Simulation summary

Task: estimate the HSE06 result for an As-for-Se substitution (next to 3 Sb) in a sheet of GeSb₂Se₄ (+2.4% in-plane biaxial strain, 6.25% As doping) (remark: doubtful).
Answer: net spin moment of the cell 1 μB

Task: estimate the PBE result for the (010) face of NbWB₂ (space group #38) (9.6 Å thick film).
Answer: work function 4.38 eV

Task: estimate the HSE06@PBE result for a sheet of BiSbSeTe2 (space group R3m) (1 layer) (remark: doubtful).
Answer: electron affinity 4.22 eV

Q: What does HSE06@PBE give for thiogallate-type cadmium aluminum selenide?
A: The theoretical band gap is 2.97 eV.
As measured, it has a band gap of 3.08 eV (13 K, optical energy gap).